Calculations on Sr2TiNbO6 (P4/mmm) (+1.5% uniaxial strain along [100], other dimensions held) with GGA-PBE yield a calculated band gap of 0.0 eV.
Calculations on MnBiTe3 (C2/m) (+4.5% shear strain between [001] and [010]) with rev-vdW-DF2 yield a largest spin moment on one atom of 2.920 μB, an energy relative to the unstrained cell of 0.089 meV/atom and a shear stress of 0.019 GPa.
Calculations on PbSi3C2Ge2 (Cmm2, no. 35) with GFN1-xTB (tight binding) yield an elastic Debye temperature of 376.5 K.
Calculations on NiV3O4F4 (Ama2, no. 40) with PBE+U yield a largest spin moment on one atom of 1.890 μB.
Calculations on Pd2GeSi (Pmc2_1, no. 26) (+2% uniaxial strain along [001]) with GGA-PBEsol yield a longest distance from Pd to its first shell of neighbours of 2.972 Å and a mean transverse strain of -0.810 %.
Calculations on Ni2Na4Rb2O5 (P4_2/mnm, no. 136) with PBE+U yield a lattice constant a of 6.468 Å and a lattice constant c of 10.38 Å.
Calculations on MoRe2O9 (P4/mmm, no. 123) (-1% uniaxial strain along [110]) with GGA-PBE yield a volume of 14 Å³/atom.
With GGA-PBE, we obtain for Ga6P5As (P3m1, no. 156) (+1% biaxial strain in the (0001) plane) a lattice constant a of 3.951 Å, a lattice constant c of 19.28 Å, a density of 4.130 g/cm³, a mean distance to the nearest neighbour of 2.404 Å, a shortest distance from As to its first shell of neighbours of 2.447 Å and a longest distance from As to its first shell of neighbours of 2.489 Å.
Calculations on AlGa3 (P4/mmm, no. 123) with SCAN yield a density of states within about 0.2 eV of the Fermi level of 0.344 states/eV per atom.
With GGA-PBEsol, we obtain for LiBiV2O7 (C2) a volume of 14 Å³/atom.
Calculations on cubic PbCsBr3 (Pm-3m, no. 221) with GGA-PBEsol yield a hole mass (harmonic mean over directions) of 0.134 m_e. Experimentally, PbCsBr3 (Pnma) has a hole mass of 0.26 m_e (angle-resolved photoelectron spectroscopy).
With rigid-ion Morse (force field), we obtain for CaZnO2 (R-3m) a bulk modulus of 141 GPa.
Calculations on Ge2InNbO6 (Amm2, no. 38) with GGA-PBE yield a density of 5.047 g/cm³, a mean distance to the nearest neighbour of 1.935 Å, a lattice constant a of 7.930 Å, a lattice constant b of 6.051 Å, a lattice constant c of 6.156 Å and a mean distance from the Ge site to its 3 nearest neighbours of 2.031 Å.
Calculations on an ultrathin sheet of NiBrI with PBE+U (remark: doubtful) yield an ionization energy of 5.8 eV.
With GLLB-SC, we obtain for quartz-type GeO2 (remark: doubtful) a hole mass (harmonic mean over directions) of 5.125 m_e.
With GGA-PBE, we obtain for Ga2In3As5 (I-4m2, no. 119) (-1% biaxial strain in the (100) plane) a lattice constant c of 29.83 Å, a density of 5.309 g/cm³, a mean distance to the nearest neighbour of 2.578 Å, a shortest distance from Ga to its first shell of neighbours of 2.510 Å, a longest distance from Ga to its first shell of neighbours of 2.532 Å and a strain normal to the (100) plane of 0.649 %.